Calculated properties

With DFT (r2SCAN), we obtain for Ba5Pb3 (space group I4/mcm) a cell volume per atom of 45 Å³ per atom.
Calculations on ordered Rb1.5Li1.5Sb (space group R-3m) with r2SCAN+rVV10 yield a cell volume per atom of 36 Å³ per atom.
With DFT (r2SCAN), we obtain for Ca5Cu4 (space group P21/c) a cell volume per atom of 25 Å³ per atom.
Calculations on Ag2AlAsSe4 (space group I-4) with r2SCAN+rVV10 yield a cell volume per atom of 26 Å³ per atom.
With r2SCAN+rVV10, we obtain for Ba4GeSeBr2 (space group P2/m) a cell volume per atom of 38 Å³ per atom.
With r2SCAN+rVV10, we obtain for K3Ce2YSe6 (space group C2/m) a cell volume per atom of 30 Å³ per atom.
With DFT (r2SCAN), we obtain for NaCuRe2O8 (space group C2/m) a cell volume per atom of 15 Å³ per atom.
With DFT (r2SCAN), we obtain for CeMgSn2 (space group I-42m) a cell volume per atom of 27 Å³ per atom.
With DFT (r2SCAN), we obtain for Mg6Pd5As (space group Immm) a cell volume per atom of 16 Å³ per atom.
As measured, AgCuO2 (R-3m) has a volume of 12.39 Å³/atom (diffraction). Calculations on AgCuO2 (space group P2/m) with DFT (r2SCAN) yield a cell volume per atom of 12 Å³ per atom.
With r2SCAN+U, we obtain for Ba2ScMoO6 (space group P42/mnm) a cell volume per atom of 14 Å³ per atom.
With DFT (r2SCAN), we obtain for hafnium indium carbide (space group R3m) a cell volume per atom of 18 Å³ per atom.
With DFT (r2SCAN), we obtain for Zr2PtN (space group Cmcm) a cell volume per atom of 15 Å³ per atom.
Calculations on Ca2Zn4Ga3Al (space group P-4m2) with DFT (r2SCAN) yield a cell volume per atom of 19 Å³ per atom.
With r2SCAN+rVV10, we obtain for Ti3VTe6 (space group R-3) a cell volume per atom of 25 Å³ per atom.
With DFT (r2SCAN), we obtain for Rb6(AsF6)F6 (space group R-3) a cell volume per atom of 24 Å³ per atom.
Calculations on Ca2IrAu3Ga4 (space group P-4m2) with DFT (r2SCAN) yield a cell volume per atom of 19 Å³ per atom.
Measurements on LaRh3B (Pm-3m) find a volume of 15.42 Å³/atom (diffraction). Calculations on perovskite-type LaRh3B with DFT (r2SCAN) yield a cell volume per atom of 15 Å³ per atom.
As measured, C5H8NO3PS (P21/c) has a volume of 10.40 Å³/atom (200 K, diffraction). With r2SCAN+rVV10, we obtain for C5H8NO3PS (space group P21/c) a cell volume per atom of 10 Å³ per atom.
Calculations on Hg2Sb3Br (space group C2/c) with r2SCAN+rVV10 yield a cell volume per atom of 31 Å³ per atom.
Calculations on Ti4C2BiS (space group P-6m2) with DFT (r2SCAN) yield a cell volume per atom of 14 Å³ per atom.
With DFT (r2SCAN), we obtain for Y2Pd2Pt4P (space group I4/mmm) a cell volume per atom of 18 Å³ per atom.
Calculations on C9H18CoN3OS2 (space group P-1) with r2SCAN+rVV10 yield a cell volume per atom of 9 Å³ per atom.
With DFT (r2SCAN), we obtain for Ni2Rh2Zn (space group C2/m) a cell volume per atom of 12 Å³ per atom.
With DFT (r2SCAN), we obtain for Sc2TiInN (space group P4/mmm) a cell volume per atom of 17 Å³ per atom.
With r2SCAN+rVV10, we obtain for Pd2SI2 (space group I41/amd) a cell volume per atom of 30 Å³ per atom.
With DFT (r2SCAN), we obtain for antiperovskite Ce3AlN (space group Pm-3m) a cell volume per atom of 24 Å³ per atom.
With r2SCAN+U, we obtain for PuTa4O11 (space group P6322) a cell volume per atom of 13 Å³ per atom.
Calculations on TaFePt6 (space group P4/mmm) with DFT (r2SCAN) yield a cell volume per atom of 15 Å³ per atom.
In the lab, LiGaI3 (P21/m) shows a volume of 34.32 Å³/atom (diffraction). Calculations on LiGaI3 (space group P21/m) with r2SCAN+rVV10 yield a cell volume per atom of 34 Å³ per atom.
Calculations on BaLaMnNbO6 (space group P1) with r2SCAN+U yield a cell volume per atom of 14 Å³ per atom.
With DFT (r2SCAN), we obtain for Y3NiCu3 (space group C2/m) a cell volume per atom of 20 Å³ per atom.